Computed values

Zr2TiC2 in C2/m by r2SCAN -> B_0 174 GPa
FeCo4Ni7(001) surface in P-1 by r2SCAN -> E_surf 2.22 J m-2
YCoC in P42/mmc by r2SCAN -> modulus of elasticity in shear 68 GPa, Young's modulus 175 GPa
orthorhombic Fe3B in Pnma, (120) surface by r2SCAN -> vacuum work function 4.14 eV
CdSiP2 in I-42d by the relaxation of a second structure type (r2SCAN) -> ΔE_g (DFT) for the transition to the α-NaFeO2-type phase -1.61 eV, volumetric change ΔV/V on adopting the α-NaFeO2 structure type -18.2 %
Bi3Te2Se in P-3m1, (0001) surface by r2SCAN+rVV10 -> E_surf 0.15 J m-2
Ca2Ir2Ge in Immm by r2SCAN -> formation enthalpy -0.64 eV/atom
CaAsP2 in P-1 by the RPA on formation and cohesion (on r2SCAN's orbitals) -> RPA cohesive energy 3.42 eV/atom
SiSe in Cmc21 by evGW0 from r2SCAN -> minimum direct band gap (evGW0) 1.54 eV
Ca2ScSbO6 in P21/c, (001) surface by r2SCAN -> E_surf 1.39 J m-2
Li5Fe7O12 in C2 by r2SCAN+U -> formation enthalpy -1.84 eV/atom
strontium peroxide in I4/mmm by AFQMC on cohesion (against r2SCAN+rVV10) -> AFQMC correction to the cohesive energy -0.20 eV/atom
ScGeSe3 in R-3, (0001) surface by r2SCAN+rVV10 -> E_surf 0.15 J m-2
AgIn2Te3I in P1 by the RPA on the volume (on r2SCAN's orbitals) -> V_RPA 35.37 A^3/atom
BaMg2Si2O7 in C2/c by diffusion Monte Carlo on cohesion (with LDA's fixed nodes) -> DMC cohesive energy 5.991 eV/atom
Ta2O3(TeO3)2 in P21/c by r2SCAN -> density 6.51 g/cm3, energy above the lowest-energy combination of other phases -7 meV atom⁻¹, cohesion energy 5.71 eV/atom
Sc3TiO6 in R-3 by r2SCAN -> mean atomic volume 11.7 A^3/atom
Bi2O2S in Pnnm by HSE06 -> calculated bandgap energy 1.53 eV
CaMnBi2 in P4/nmm by r2SCAN -> mean atomic volume 28.3 A^3/atom; vs lab value: volume 28.05 Å³/atom (diffraction)
HfAuGa in P-6m2 by r2SCAN -> B_0 146 GPa
Mg3Zr2O7 in Cmcm by G0W0 with spin-orbit coupling -> calculated bandgap energy 5.39 eV
Ba2SiTe4 in P21/m by r2SCAN -> modulus of elasticity in shear 11 GPa, Young's modulus 28 GPa
Ru4Pt3 in R-3m by r2SCAN -> calculated bandgap energy 0.00 eV
CaMoO3 in Pnma by HSE06 -> calculated bandgap energy 1.32 eV
Sr2SnS5 in P21212 by HSE06 -> magnetic moment 0.00 μB/atom
Sc2NiSi in Amm2 by r2SCAN -> modulus of elasticity in shear 50 GPa, Young's modulus 128 GPa
HfZrC in C2/m, (101) surface by PBEsol -> vacuum work function 3.71 eV
Cs2NaYCl6 in Fm-3m by r2SCAN+rVV10 -> formation enthalpy -2.54 eV/atom; vs lab value: formation enthalpy -2400 kJ/mol, or -2.5 eV/atom (ideal cryolite (elpasolite), cubic, single crystal, 298 K, solution calorimetry with thermochemical cycle)
Au6Ga5(20-1) surface in Cm by r2SCAN -> E_surf 0.53 J m-2
Ni4Cd in I4/m by r2SCAN -> density 9.47 g/cm3, energy above the lowest-energy combination of other phases 137 meV atom⁻¹, cohesion energy 3.81 eV/atom, total DOS at the Fermi energy 1.00 per eV per atom
calcium hexafluorotitanate in Fm-3m by r2SCAN -> modulus of elasticity in shear 25.8 GPa, Young's modulus 68.2 GPa
ScGaO3 in P63cm by r2SCAN -> modulus of elasticity in shear 92 GPa, Young's modulus 239 GPa